DFT results

r²SCAN predicts that Y2PtZn [P4/mmm] has a formation energy of -0.87 eV/atom.
PBEsol gives the (100) surface of MnP [Pnma] (5.1 Å film) a net magnetic moment of 1.06 μB/atom.
AM05 predicts that ScLa₂S₃ [Immm, no. 71] (remark: doubtful: it includes the strain energy of another functional's geometry) has an energy of mixing from LaS and ScS in the Fm-3m structure of 76.83 meV/atom.
PBE predicts that InTl [Imma, no. 74] has a formation energy of 0.02 eV/atom.
PBE predicts that a two-dimensional crystal of WSeTe [P6₃mc, no. 186] (2 layers) (remark: doubtful) has a mean electron effective mass of 0.54 m_e.
LDA predicts that the (110) surface of MnFe [Pm-3m] (3.9 Å film) (remark: doubtful) has a density of states within about 0.2 eV of the Fermi level of 1.546 states/eV per atom, a spin polarisation near the Fermi level of 39.88 % and a largest spin moment on one atom of 2.521 μB.
PBEsol predicts that a film, in (110) orientation, of Sn₂InAu (about 7 Å thick (on the ordered crystal's own axes), with Pd for the outermost In) has a work function of 4.39 eV.
PET-OMat-S (machine-learned potential) gives the (100) surface of MnCoLuSi₂ [I4̄m2, no. 119] (3.9 Å film) a surface energy of 1.83 J/m2.
r2SCAN+rVV10 predicts that a P dopant on a S site (P_S) (site 3 of 4) in Mo₃WS₄Te₄ [P3m1, no. 156] (1 in 16) has a lattice constant a of 3.340 Å, a lattice constant c of 26.66 Å, a mean distance from the doped site to its 3 nearest neighbours of 2.448 Å and a change in volume per atom of -0.399 %.
revPBE gives the (001) surface of fcc Fe [Fm3̄m, no. 225] (7.0 Å film) (remark: not the ground state) a density of states at the Fermi level of 1.242 states/eV per atom, a spin polarisation near the Fermi level of -56.11 % and a largest spin moment on one atom of 2.747 μB.
WC predicts that a neutral Pt self-interstitial (Ptᵢ) in Pt₂KS₃ [R3̄m, no. 166] (24-atom cell) has a theoretical widest gap near the Fermi level of 0.873 eV and a theoretical gap between filled and empty levels of 0.873 eV.
PBE+D3(BJ) predicts that a sheet of Sn3S5Se [R3] (3 layers) has a theoretical smallest direct gap of 1.282 eV.
revTPSS predicts that Si4N4SO [Cm] has a theoretical widest gap near the Fermi level of 4.711 eV and a theoretical gap between filled and empty levels of 4.711 eV.
PBEsol gives a neutral Se monovacancy (V_Se) (site 2 of 2) in Pt₄TeS₃Se₄ [P3, no. 143] (36-atom cell, from the pure elements) (remark: doubtful) a formation energy of 1.35 eV.
PBE predicts that a neutral Al monovacancy (V_Al) in NiAs-type AlAs (72-atom cell, As-rich) (remark: doubtful: it includes the strain energy of another functional's geometry) has a formation energy of 0.98 eV.
PBE0@PBE predicts that the (110) surface of cubic GaP (17.3 Å film) has a theoretical band gap of 2.35 eV. Experiment gives bulk GaP (sphalerite, F-43m) a band gap of 2.24 eV (298 K).
SevenNet-0 (machine-learned potential) gives the (100) surface of WTa [Cmmm, no. 65] (6.5 Å film) a surface energy of 3.45 J/m2.
LDA predicts that a Cd dopant on a Mg site (Cd_Mg) in Pd₅MgP [P4/mmm, no. 123] (1 in 4) has a density of states within about 0.4 eV of the Fermi level of 0.334 states/eV per atom.
PBE predicts that the (001) surface of NbPS [Immm, no. 71] (6.0 Å film) has a work function of 5.06 eV.
PBEsol gives the (100) surface of MnAs [Pnma, no. 62] (5.4 Å film) a net magnetic moment of 1.40 μB/atom.
PBE predicts that the (112̄0) surface of AuIrRb₄C₄ [P3̄m1, no. 164] (11.0 Å film) has an electron affinity of 1.37 eV.
r²SCAN gives the (110) surface of B2 ScMg (12.6 Å film) a density of states within about 0.2 eV of the Fermi level of 1.258 states/eV per atom.
BLYP predicts that α-quartz SiO₂ (remark: doubtful: it includes the strain energy of another functional's geometry) has a formation energy of -2.84 eV/atom. In experiments on SiO2 (P3221), the formation enthalpy is -910.9 kJ/mol (298 K, Kubaschewski thermochemical tables).
PET-OMAD-S (machine-learned potential) predicts that a Ga dopant on a Si site (Ga_Si) (site 1 of 3) in SnSiGe₂ [Pm, no. 6] (1 in 6) has a substitution energy of -0.13 eV.
LDA predicts that Al₂GaInSc₈N₁₂ [P1̄, no. 2] has a hole mass (harmonic mean over directions) of 0.677 m_e.
PBE gives the (100) surface of FeCoPd [I4mm] (7.0 Å film) a net magnetic moment of 1.71 μB/atom.
r²SCAN gives MoHfAl₂O₈ [Cm, no. 8] a volume of 11.9 Å³/atom.
PBEsol predicts that the (112̄0) surface of AlGaNP [P3m1, no. 156] (5.3 Å film) has a surface energy of 0.74 J/m2.
HSE06@PBE predicts that the (101̄0) surface of wurtzite CdTe [P6₃mc, no. 186] (16.2 Å film) has a theoretical band gap of 1.70 eV. Experimentally, CdTe (P63mc) has a band gap of 1.47 eV (film, UV-Vis absorption).
PBE+D3(BJ) gives a two-dimensional crystal of HfSeTe [P3m1, no. 156] (2 layers) a cleavage energy of 0.45 J/m2.
MACE-MPA-0+D3(BJ) (machine-learned potential) gives ferroelectric orthorhombic HfO₂ a volume of 11.1 Å³/atom. Measurements on HfO2 (P21/c) find a volume of 11.53 Å³/atom (diffraction).
r²SCAN gives Sn substituting for Bi in zinc-blende GaBi [F-43m] (1 in 16) a substitution energy of 0.12 eV.